Simulation summary

trigonal Ga<sub>6</sub>P<sub>2</sub>AsSb<sub>3</sub> in #156 | DFT-PBEsol | volume per atom 24.6 Å³/atom
O1-NiO2 in P-3m1 | rev-vdW-DF2 | volume per atom 9.8 Å³/atom
rhombohedral PdIn intermetallic in #166 | DFT-HSE06 | volume per atom 17.5 Å³/atom
Ba2TaSnO6 in P4/mmm, -0.75% uniaxial strain along [110] | DFT-HSE06 | volume per atom 14.4 Å³/atom
orthorhombic potassium sodium titanium telluride K<sub>2</sub>Na<sub>2</sub>TiTe<sub>4</sub> in #21, -1% equibiaxial strain in (100) | DFT-PBEsol | volume per atom 38.5 Å³/atom
BaSr3Ga4Si4 in P-6m2 | PET-OMAD-S (machine-learned potential) | volume per atom 23.8 Å³/atom
trigonal Zn<sub>3</sub>Se<sub>2</sub>Te in #156 | r2SCAN+SOC | volume per atom 24.6 Å³/atom
rhombohedral PdAu<sub>2</sub>Sn<sub>4</sub> intermetallic in #166 | DFT-r2SCAN | volume per atom 23.0 Å³/atom
Hg3Mg3ZnSe7 in R3 | DFT-PBEsol | volume per atom 26.6 Å³/atom
rhombohedral LiCaRuGa<sub>3</sub> intermetallic in #160, +1.5% equibiaxial strain in (0001) | PET-OMAD-S (machine-learned potential) | volume per atom 17.5 Å³/atom
Y3Au2Zn in P4/mmm | AM05 | volume per atom 22.2 Å³/atom
tetragonal indium aluminum arsenide In<sub>2</sub>Al<sub>3</sub>As<sub>5</sub> in #119, under an applied pressure of 1 GPa | DFT-HSE06 | volume per atom 24.6 Å³/atom
trigonal titanium tin sulfide TiSnS<sub>4</sub> in #164, +1.5% equibiaxial strain in (0001) | rev-vdW-DF2 | volume per atom 21.5 Å³/atom
tetragonal ZrAgGa<sub>2</sub> intermetallic in #123 | MACE-MPA-0 (machine-learned potential) | volume per atom 18.0 Å³/atom
15R-zinc sulfide, ε_[1-100] = -3%, uniaxial | DFT-PBEsol | volume per atom 19.0 Å³/atom; vs experiment: unstrained ZnS (15-layer polytype, R3m): volume = 19.85 Å³/atom (diffraction)
tetragonal Mg<sub>5</sub>PdAl intermetallic in #123 | DFT-r2SCAN | volume per atom 20.4 Å³/atom
orthorhombic BiSb<sub>3</sub>S<sub>4</sub>O<sub>4</sub> in #38 | DFT-PBEsol | volume per atom 17.5 Å³/atom
ordered CuInSe0.5S0.5Te in C2 | DFT-HSE06 | volume per atom 26.7 Å³/atom
trigonal CaScCu<sub>2</sub>Pb<sub>2</sub> intermetallic in #164 | DFT-HSE06 | volume per atom 22.4 Å³/atom
orthorhombic ScNb<sub>5</sub> intermetallic in #65 | PET-MAD-S 1.6 (machine-learned potential) | volume per atom 18.7 Å³/atom
TiSi2C3 in P63mc, +2% uniaxial strain along [0001] | PET-MAD-S 1.6 (machine-learned potential) | volume per atom 11.4 Å³/atom
Cs2ScLuS4 in P-3m1 | PET-MAD-S 1.6+D3(BJ) (machine-learned potential) | volume per atom 26.3 Å³/atom
rhombohedral sodium lanthanum oxide in #160 | DFT-r2SCAN | volume per atom 16.9 Å³/atom
monoclinic La<sub>3</sub>SbBiAs in #15, under an applied pressure of 1 GPa | DFT-r2SCAN | volume per atom 33.4 Å³/atom
monoclinic magnesium cadmium zinc oxide Mg<sub>2</sub>Cd<sub>3</sub>ZnO<sub>6</sub> in #5 | BLYP | volume per atom 18.1 Å³/atom
tetragonal NaCdAsO<sub>4</sub> in #82 | DFT (LDA) | volume per atom 15.4 Å³/atom; vs experiment: NaCdAsO4 (Pnma): volume = 13.66 Å³/atom (293 K, diffraction)
CuPt-ordered InAlP<sub>2</sub> | r2SCAN+rVV10 | volume per atom 22.8 Å³/atom
triclinic copper selenite in #2, under an applied pressure of 8 GPa | rVV10 (remark: not the ground state) | volume per atom 11.3 Å³/atom; vs experiment: CuSeO3 (P21/c) at ambient pressure: volume = 13.36 Å³/atom (diffraction)
cubic lithium barium titanium oxide LiBa<sub>2</sub>TiO<sub>6</sub> in #225 | SOGGA (remark: doubtful) | volume per atom 12.8 Å³/atom
Ru2CoCu in R-3m | DFT-PBEsol | volume per atom 12.2 Å³/atom
rhombohedral sodium magnesium arsenide NaMg<sub>4</sub>As<sub>3</sub> in #166 | optB86b-vdW | volume per atom 23.2 Å³/atom
orthorhombic W<sub>2</sub>AlNi intermetallic in #25 | HISS | volume per atom 14.1 Å³/atom